Computed values

## cubic Cu (Fm-3m, No. 225), cleavage through a sheet of Si on Cu sites in the (111) plane, 4.52 Si atoms/nm² (1 per 4 primitive surface cells), charge-neutral supercell, cleaved between atomic layers 2.06 Å apart, Si on the relaxed cleavage surface
r2SCAN results
E_vac − EF (of the face with Si): 4.83 eV

## (221) cubic CoSi2 surface (Fm-3m, No. 225), outer planes as cut: Co/Si2/Co/Si2 at depths of 0.0/0.4/0.9/1.3 Å
rev-vdW-DF2 results
remark: not checked against measurements
E_vac − EF: 4.83 eV
lab value: CoSi2 (Fm-3m): work function 4.4 eV (approximate mid-value of reported values)

## (553) NiSi2 surface, fluorite structure, unreconstructed, terrace ending in a whole Si-Ni-Si layer, vicinal to (111), third lowest-energy edge termination in PBEsol at midway chemical potentials, whose least coordinated atom is Si with 4 neighbours, with 1 more Si atom per period than the crystal and its terraces would have
r²SCAN+rVV10 on rescaled PBEsol geometries results
remark: not checked against measurements
E_vac − EF: 4.93 eV

## PtSi (Pnma), (102) surface, outer planes as cut: Pt/Si/Pt/Pt at depths of 0.0/0.1/0.7/1.3 Å, axes: 5.7 × 3.6 × 6.0 Å
r²SCAN+rVV10//rev-vdW-DF2 results
remark: not checked against measurements
E_vac − EF: 4.72 eV
lab value: PtSi (Pnma): work function 5.4 eV (300 K)

## (201) orthorhombic NiSi surface (Pnma, No. 62), outer planes as cut: Si/Ni/Si/Ni at depths of 0.0/0.4/0.5/0.6 Å, axes: 5.2 × 3.4 × 5.6 Å
optB88-vdW//rev-vdW-DF2 results
remark: not checked against measurements
E_vac − EF: 4.96 eV
lab value: NiSi (Pnma): work function 4.82 eV

## (10-11) hexagonal VSi2 surface (P6_222, No. 180), outer planes as cut: VSi/Si/Si2/Si at depths of 0.0/0.5/1.1/1.7 Å
rev-vdW-DF2 results
remark: not checked against measurements
E_vac − EF: 4.41 eV
lab value: VSi2 (P6222): work function 3.2 eV (298 K)

## WSi2, (3 2 -1) surface, C11b structure, unreconstructed, vicinal to (110), lowest-energy edge termination in PBEsol at midway chemical potentials, whose least coordinated atom is Si with 5 neighbours, stoichiometric
r²SCAN+rVV10 on rescaled PBEsol geometries results
remark: not checked against measurements
E_vac − EF: 4.52 eV

## (10-10) hexagonal NbSi2 surface (P6_422, No. 181), outer planes as cut: Nb2/Si/Si2/Nb at depths of 0.0/0.8/1.4/2.1 Å
RPBE//rev-vdW-DF2 results
remark: not checked against measurements
E_vac − EF: 3.43 eV
lab value: NbSi2 (P6222): work function 4.34 eV

## (201) cubic CoSi surface (P2_13, No. 198), outer planes as cut: Co/Co/Si/Si at depths of 0.0/0.2/0.3/0.6 Å
r²SCAN+rVV10//rev-vdW-DF2 results
remark: not checked against measurements
E_vac − EF: 4.46 eV
lab value: CoSi (P213): work function 4.87 eV (polycrystal)

## (103) tetragonal Pt2Si surface (I4/mmm, No. 139), outer planes as cut: Pt/Pt/Si/Pt at depths of 0.0/0.9/1.3/1.8 Å, axes: 4.0 × 4.0 × 6.0 Å
optB88-vdW//rev-vdW-DF2 results
remark: not checked against measurements
E_vac − EF: 5.54 eV
lab value: Pt2Si (I4/mmm): work function 5.6 eV

## (100) cubic Pb surface (Fm-3m, No. 225), unreconstructed surface
RPBE on rescaled PBEsol geometries results
remark: not checked against measurements
E_vac − EF: 3.61 eV
lab value: work function 4.01 eV ((100) face)

## (001) orthorhombic Ni2Si surface (Pnma, No. 62), outer planes as cut: Ni/Ni/Si/Ni at depths of 0.0/0.7/1.3/1.7 Å, axes: 5.0 × 3.7 × 7.0 Å
rev-vdW-DF2 results
remark: not checked against measurements
E_vac − EF: 4.93 eV
lab value: Ni2Si (Pnma): work function 4.94 eV

## Co(0001)-(1×1)-H with H in all fcc hollows
r²SCAN on r²SCAN+rVV10 geometries results
E_vac − EF: 4.80 eV

## (201) cubic AlNi surface (Pm-3m, No. 221), off-axis (100) (Al termination), non-reconstructed, step termination of second-lowest PBEsol energy at midpoint μ, min. coordination 6 at Al, aluminum surplus of 0.5 atoms/period after accounting for bulk and terraces
r²SCAN+rVV10 on rescaled PBEsol geometries results
remark: not checked against measurements
E_vac − EF: 4.54 eV
lab value: AlNi (CsCl structure (B2), Pm-3m): work function 4.81 eV ((110) face, photoemission low-energy cutoff)

## one layer of pseudomorphic W on Ru(0001)
RPBE results
remark: the added element's arrangement is assumed
E_vac − EF: 5.14 eV

## (011) orthorhombic Rh2Si surface (Pnma, No. 62), outer planes as cut: Si2/Rh2/Rh2/Rh2 at depths of 0.0/0.1/1.1/1.4 Å, axes: 5.5 × 3.9 × 7.4 Å
optB88-vdW//rev-vdW-DF2 results
remark: not checked against measurements
E_vac − EF: 4.93 eV

## one layer of pseudomorphic Pd on Mo(110)
RPBE results
remark: the added element's arrangement is assumed
E_vac − EF: 4.27 eV

## (101) tetragonal Al3V surface (I4/mmm, No. 139), outer planes as cut: Al/Al/V/Al at depths of 0.0/0.9/1.7/2.6 Å, axes: 3.8 × 3.8 × 8.3 Å
rev-vdW-DF2 results
remark: not checked against measurements
E_vac − EF: 3.95 eV

## Rh (Fm-3m), (331) surface, unreconstructed, vicinal to (111)
r²SCAN+rVV10 on rescaled PBEsol geometries results
remark: not checked against measurements
E_vac − EF: 4.81 eV
lab value: Rh (Fm-3m): work function 4.58 eV (effective work function)

## (112) tetragonal Al3Zr surface (I4/mmm, No. 139), outer planes as cut: Al2/Zr/Al/Al2 at depths of 0.0/0.6/0.7/1.3 Å, axes: 4.0 × 4.0 × 17.3 Å
rev-vdW-DF2 results
remark: not checked against measurements
E_vac − EF: 4.30 eV
lab value: Al3Zr (phase not stated): work function 3.31 eV (1400 K, approximate)

## (100) tetragonal MoSi2 surface (I4/mmm, No. 139), C11b phase, slab thickness 16.0 Å, relaxed with 1×1 periodicity, interlayer distance at the cut 1.60 Å, Mo and Si exposed on each side
r2SCAN results
E_vac − EF: 4.75 eV
lab value: MoSi2 (I4/mmm): work function 4.73 eV

## (223) ScAl3 surface, L12 structure, unreconstructed, vicinal to (111), second lowest-energy edge termination in PBEsol at midway chemical potentials, whose least coordinated atom is Al with 7 neighbours, with 0.33 fewer Sc atoms per period than the crystal and its terraces would have
PBEsol results
remark: not checked against measurements
E_vac − EF: 4.19 eV

## (100) cubic Ir surface (Fm-3m, No. 225), unreconstructed surface
PBEsol results
remark: not checked against measurements
E_vac − EF: 5.70 eV
lab value: Ir (fcc, Fm-3m): work function 5.67 eV ((100) face, field emission retarding potential)

## WAl5 (P6322), (0001) surface, outer planes as cut: Al3/Al2W/Al3/Al2W at depths of 0.0/2.2/4.4/6.6 Å
optB88-vdW//rev-vdW-DF2 results
remark: not checked against measurements
E_vac − EF: 4.46 eV

## (100) cubic RuSi surface (Pm-3m, No. 221), outer planes as cut: Si/Ru/Si/Ru at depths of 0.0/1.5/2.9/4.4 Å
rev-vdW-DF2 results
remark: not checked against measurements
E_vac − EF: 5.49 eV

## (210) cubic AlMo3 surface (Pm-3n, No. 223), outer planes as cut: AlMo4/Mo/Al/Mo at depths of 0.0/0.6/1.1/1.7 Å
r²SCAN+rVV10//rev-vdW-DF2 results
remark: not checked against measurements
E_vac − EF: 4.56 eV

## (102) orthorhombic IrSi surface (Pnma, No. 62), outer planes as cut: Ir/Si/Ir/Si at depths of 0.0/0.6/0.9/1.0 Å, axes: 5.6 × 3.3 × 6.3 Å
RPBE//rev-vdW-DF2 results
remark: not checked against measurements
E_vac − EF: 4.88 eV
lab value: IrSi (Pnma): work function 5.08 eV (photoemission in UHV)

## Fe (110)
r²SCAN+rVV10 results
E_vac − EF: 4.99 eV

## (102) orthorhombic RhSi surface (Pnma, No. 62), outer planes as cut: Si/Rh/Rh/Si at depths of 0.0/0.6/1.1/1.7 Å, axes: 5.6 × 3.1 × 6.4 Å
optB88-vdW//rev-vdW-DF2 results
remark: not checked against measurements
E_vac − EF: 4.97 eV

## (101) orthorhombic TiSi2 surface (Fddd, No. 70), axes: 4.8 × 8.3 × 8.5 Å
optB88-vdW//rev-vdW-DF2 results
remark: not checked against measurements
E_vac − EF: 4.43 eV
lab value: TiSi2 (Fddd): work function 3.95 eV

## (0001) hexagonal Be surface (P6_3/mmc, No. 194), surface relaxed with 1×1 periodicity, 17.8 Å slab terminated at a 1.78 Å interplanar gap
r2SCAN results
E_vac − EF: 5.37 eV
lab value: Be (hcp, P63/mmc): work function 4.98 eV

## Ta(110) with Pd in a quarter of its top layer
PBEsol results
remark: the added element's arrangement is assumed
E_vac − EF: 4.51 eV